Zn<sub>2</sub>Mg<sub>2</sub>Na<sub>4</sub>SbAs<sub>3</sub> in Fmm2
functional: DFT-r2SCAN
volume: 22.8 Å³/atom

germanium ditelluride in I4/mmm
functional: rVV10
remark: doubtful
density of states within about 0.2 eV of the Fermi level: 0.443 states/eV per atom

Pt<sub>2</sub>Ni<sub>3</sub>Co in P3m1
functional: DFT-PBEsol
density of states within about 0.2 eV of the Fermi level: 1.405 states/eV per atom
spin polarisation near the Fermi level: -64.56 %
shear modulus (Hill average): 98.82 GPa
Young's modulus (Hill average): 261.3 GPa
elastic constant C11: 435.9 GPa
elastic constant C12: 180.7 GPa

LiVOsPb in F-43m
functional: MS-PBEl
electron effective mass: 0.72 m_e

plattnerite (lead dioxide), (100) plane strained biaxially by -1.2%
functional: vdW-DF3-opt1
volume: 14.3 Å³/atom
expt.: unstrained PbO2 (P42/mnm): volume 13.88 Å³/atom (diffraction)

NiCaBa in P2<sub>1</sub>/m, uniaxially strained by -1% along [100]
functional: DFT-r2SCAN
energy relative to the unstrained cell: 0.136 meV/atom
uniaxial stress, positive in tension: -0.121 GPa

SnAlCuSe<sub>4</sub> in I-4
functional: DD-RSH-CAM
theoretical smallest direct gap: 1.941 eV

Bi<sub>2</sub>MgSrCs<sub>2</sub> in P-4m2
functional: DFT-HSE06
formation energy: -0.68 eV/atom

HfZrPt2S6Se2 in Cm
functional: r²SCAN+D3(BJ)
remark: doubtful
electron effective mass: 0.61 m_e

MgZnCd2Te3Se in Cm
functional: DFT-r2SCAN
remark: doubtful
mean electronic relative permittivity: 6.683
long-wavelength refractive index (mean over directions): 2.585

tin monophosphide in Cm
functional: rVV10
volume: 27.6 Å³/atom

InSc2Zr in P4/mmm
functional: HSE12s+SOC
theoretical band gap: 0.00 eV

CuTa<sub>2</sub>As<sub>4</sub> in P-4m2
functional: DFT (LDA)
density of states within about 0.2 eV of the Fermi level: 0.408 states/eV per atom

Ag<sub>4</sub>OSe in P4mm
functional: DFT-HSE06
electron effective mass: 0.23 m_e

InSiTe2S in C2, at 1 GPa
functional: r²SCAN+D3(BJ)
lattice constant a: 6.783 Å
lattice constant b: 11.63 Å
lattice constant c: 6.920 Å
density: 5.234 g/cm³
mean distance to the nearest neighbour: 2.400 Å
shortest distance from Te to its first shell of neighbours: 2.505 Å

Co<sub>2</sub>MnMg in P4/mmm, (001) plane strained biaxially by -0.75%
functional: DFT-r2SCAN
remark: without LO-TO splitting
highest zone-center phonon: 296 cm-1